Lattice constant a: calculated and measured

### VMn (Pm-3m)
| source | value | notes |
|---|---|---|
| PBEsol | 2.837 Å | calculated |
| PBE | 2.872 Å | calculated |
| LDA | 2.812 Å | calculated |
| expt. | 2.904 Å | powder, X-ray Debye-Scherrer |
| expt. | 2.9 Å | diffraction |

### PrSF (P4/nmm)
| source | value | notes |
|---|---|---|
| PBEsol | 3.882 Å | calculated |
| expt. | 3.957 Å | diffraction |
| expt. | 3.963 Å | single crystal, 293 K, single-crystal X-ray diffraction |
| expt. | 3.96 Å | PbFCl type, X-ray powder diffraction |

### Ba2YbSbO6 (Fm-3m)
| source | value | notes |
|---|---|---|
| PBE | 8.447 Å | calculated |
| expt. | 8.368 Å | X-ray powder diffraction |

### MgC2 (P42/mnm)
| source | value | notes |
|---|---|---|
| HSE06 | 3.926 Å | calculated |
| r2SCAN | 3.936 Å | calculated |
| r2SCAN+rVV10 | 3.926 Å | calculated |
| expt. | 3.934 Å | powder, diffraction |
| expt. | 3.92 Å | tetragonal |

### simple cubic Sb
| source | value | notes |
|---|---|---|
| r2SCAN | 3.094 Å | calculated |
| PBEsol | 3.063 Å | calculated |
| PBE | 3.108 Å | calculated |
| expt. | 3.16 Å | diffraction |

### Heusler CrFe2Al
| source | value | notes |
|---|---|---|
| PBEsol | 5.596 Å | calculated |
| expt. | 5.784 Å | powder, synchrotron XRD |
| expt. | 5.805 Å | L2_1 |
| expt. | 5.791 Å | 295 K, powder X-ray diffraction |

### Rb2NaScCl6 (Fm-3m)
| source | value | notes |
|---|---|---|
| HSE06 | 10.45 Å | calculated |
| expt. | 10.364 Å | elpasolite (cubic K2NaAlF6 type), powder X-ray diffraction |

### ZnSb2O4 (P42/mbc)
| source | value | notes |
|---|---|---|
| PBE | 8.692 Å | calculated |
| PBEsol | 8.429 Å | calculated |
| r2SCAN | 8.537 Å | calculated |
| expt. | 8.508 Å | PbPb2O4 type |
| expt. | 8.491 Å | Pb3O4 type |
| expt. | 8.501 Å | powder, 300 K |

### ZrV2Ga4 (I4/mmm)
| source | value | notes |
|---|---|---|
| r2SCAN | 6.434 Å | calculated |
| expt. | 6.462 Å | - |

### In5Bi3 (I4/mcm)
| source | value | notes |
|---|---|---|
| PBE | 8.426 Å | calculated |
| LDA | 8.227 Å | calculated |
| r2SCAN | 8.404 Å | calculated |
| expt. | 8.544 Å | tetragonal |

### alpha-In2Te3
| source | value | notes |
|---|---|---|
| r2SCAN+D3(BJ) | 18.64 Å | calculated |
| expt. | 18.486 Å | α, ordered-vacancy zincblende type, probably mixture of two ordered phases |
| expt. | 18.4 Å | α, ordered sphalerite type |
| expt. | 18.49 Å | α, sphalerite |
| expt. | 18.48 Å | B3 |

### pyrite-type PdSb2
| source | value | notes |
|---|---|---|
| PBE | 6.562 Å | calculated |
| PBEsol | 6.461 Å | calculated |
| LDA | 6.416 Å | calculated |
| expt. | 6.459 Å | pyrite |
| expt. | 6.458 Å | diffraction |
| expt. | 6.44 Å | C2 (pyrite type) |

### MgTm4Ni (F-43m)
| source | value | notes |
|---|---|---|
| PBE | 13.41 Å | calculated |
| expt. | 13.429 Å | X-ray diffraction |

### ZnPbF6 (R-3)
| source | value | notes |
|---|---|---|
| r2SCAN | 5.172 Å | calculated |
| PBEsol | 5.275 Å | calculated |
| expt. | 5.21 Å | diffraction |

### BaAgAs (P63/mmc)
| source | value | notes |
|---|---|---|
| r2SCAN | 4.626 Å | calculated |
| LDA | 4.517 Å | calculated |
| PBE | 4.66 Å | calculated |
| expt. | 4.607 Å | powder XRD |

### Mo5Ge3 (I4/mcm)
| source | value | notes |
|---|---|---|
| PBE | 9.887 Å | calculated |
| PBEsol | 9.799 Å | calculated |
| r2SCAN | 9.847 Å | calculated |
| expt. | 9.845 Å | single crystal, single-crystal diffraction |